CaCuO2 (P4/mmm), -1.6% biaxial strain in the (110) plane
functional: PET-OMat-S (machine-learned potential)
atomic volume: 11.7 Å³/atom

SrNbNO2 (No. 99)
functional: PBEsol
atomic volume: 13.6 Å³/atom

zinc blende BP, under uniaxial strain of -2% in the [110] direction
functional: CHGNet 0.3.0 (machine-learned potential)
atomic volume: 11.7 Å³/atom
experiment: unstrained BP (F-43m): volume 11.68 Å³/atom (diffraction)

TaW4Ru (No. 164)
functional: PBEsol
atomic volume: 15.6 Å³/atom